First-principles data

## Pd₃PbSn₅ in P4/nmm
r²SCAN results
V/N: 23.3 Å^3/atom

## Na₃ReO₅ in P3₁21
r²SCAN results
V/N: 13.1 Å^3/atom
measured: Na3ReO5 (P31): volume = 13.39 Å³/atom (diffraction)